Simulation summary

orthorhombic AuSi (space group Immm, #71) was studied in DFT-PBEsol, where its softest optical mode frequency at q = 0 (negative if unstable) equals 36.48 cm⁻¹.

Experimentally, RuAl (Pm-3m) has a band gap of 0 eV (metallic, no gap). tetragonal ruthenium aluminide (space group P4mm, #99) was studied in HSEsol+SOC, where its calculated bandgap energy equals 0.00 eV.

Within optB88-vdW, NbSiBi (space group P4/nmm) is found to have an average volume per atom of 20.5 Å³ per atom.

Within hybrid DFT (HSE06), monoclinic ordered Hg0.25Zn0.75S (space group Cm, #8) (pressurized to 1.5 GPa) is found to have a calculated bandgap energy of 2.31 eV.

tetragonal CaCu2Ag2 (space group I4/mmm, #139) was studied in hybrid DFT (HSE06) (remark: doubtful: it includes the strain energy of another functional's geometry), where its formation energy from the elements equals -0.05 eV atom⁻¹.

CsRb2TlCl4 (space group I4/mmm) was studied in PET-OMat-S+D3(BJ) (machine-learned potential), where its formation energy from the elements equals -1.96 eV atom⁻¹.

Within DFT (r2SCAN), YPd (space group Cmcm) (remark: without LO-TO splitting) is found to have a highest Γ-point phonon frequency of 169 cm⁻¹.

Within DFT (r2SCAN), rhombohedral magnesium cyanamide (space group R-3m, #166) (+2% biaxial (0001) strain at constant perpendicular cell length) (remark: without LO-TO splitting) is found to have a highest Γ-point phonon frequency of 2114 cm⁻¹.

Within hybrid DFT (HSE06), rhombohedral PdSnSe2 (space group R-3m, #166) (remark: without LO-TO splitting) is found to have a highest Γ-point phonon frequency of 163 cm⁻¹.

In the lab, V2AlC (P63/mmc) shows a formation enthalpy of -188 kJ/mol (give or take 0.037, at 298 K, from a reaction's equilibrium temperature). V2AlC (space group R3m) was studied in DFT-PBEsol, where its formation energy from the elements equals -0.57 eV atom⁻¹.

orthorhombic Ga3P2As (space group Pmn21, #31) was studied in DFT (r2SCAN), where its calculated density equals 4.554 g/cc, its mean nearest-neighbour distance equals 2.372 Å, its lattice parameter along the a axis equals 3.905 Å, its length of lattice vector b equals 11.72 Å, its unit-cell edge length c equals 5.511 Å and its average nearest-neighbor distance at the 4-coordinate Ga site equals 2.391 Å.

tetragonal K2Ca2PAs (space group P4mm, #99) was studied in PET-OMat-S (machine-learned potential), where its stiffness matrix element C44 equals 5.98 GPa, its polycrystalline Poisson's ratio ν (Hill average) equals 0.295, its longitudinal sound velocity v_l (polycrystalline) equals 4.061 km s⁻¹, its polycrystalline transverse sound velocity equals 2.188 km s⁻¹ and its Debye temperature from elastic constants equals 227.1 K.

HfMoGe4 (space group C2/m) (on the lattice of NbMoGe4) was studied in r²SCAN-L, where its calculated bandgap energy equals 0.00 eV.

orthorhombic CaZnSi (space group Imma, #74) (with the lattice vectors of CaAlSi) was studied in hybrid DFT (HSE06), where its electronic density of states near the Fermi level (within about 0.2 eV) equals 0.299 states/eV per atom.

Within hybrid DFT (HSE06), monoclinic ordered CdAs0.75P1.25 (space group P2, #3) is found to have a calculated bandgap energy of 1.26 eV.

tetragonal TaTiC2 (space group P4/mmm, #123) was studied in r²SCAN-L, where its average volume per atom equals 10.7 Å³ per atom.

Zr6AlC (space group R-3) was studied in DFT (r2SCAN), where its formation energy from the elements equals -0.34 eV atom⁻¹.

Within PET-OMAD-S (machine-learned potential), MgCd2Se3 (space group Cmc21) is found to have an energy relative to the composition-weighted average of CdSe and MgSe in their P63mc forms of 2.485 meV per atom.

orthorhombic V2Al (space group Cmcm, #63) ((010) plane strained biaxially by +1%) was studied in PET-MAD-S 1.6 (machine-learned potential), where its strain energy E_s equals 1.191 meV per atom and its avg. in-plane stress (+ = tension) equals 1.348 GPa.

Within DFT (r2SCAN), tetragonal ordered Rb2Te0.5Se0.5 (space group P4/mmm, #123) is found to have a total (electronic + ionic) dielectric constant of 5.7.

Within hybrid DFT (HSE06), hexagonal Ti2RhPtGa2 (space group P-6m2, #187) ((0001) plane strained biaxially by +2.4%) is found to have a softest optical mode frequency at q = 0 (negative if unstable) of 67.76 cm⁻¹.

orthorhombic AlGa2NAs2 (space group Imm2, #44) (uniaxial strain ε = +0.75% along [100]) was studied in DFT (LDA), where its strain energy E_s equals 0.474 meV per atom and its σ (uniaxial, tension positive) equals 1.146 GPa.

Within DFT (r2SCAN), monoclinic ordered Sn0.5Ge0.5O2 (space group P21/c, #14) is found to have a largest normal-mode wavenumber at the simulation cell's Brillouin-zone center of 727.7 cm⁻¹ and an energy relative to the composition-weighted average of SnO2 and GeO2 in their Pa-3 forms of -3.291 meV per atom.

hexagonal La2Cu2GeZn (space group P-6m2, #187) was studied in DFT (r2SCAN), where its formation energy from the elements equals -0.48 eV atom⁻¹.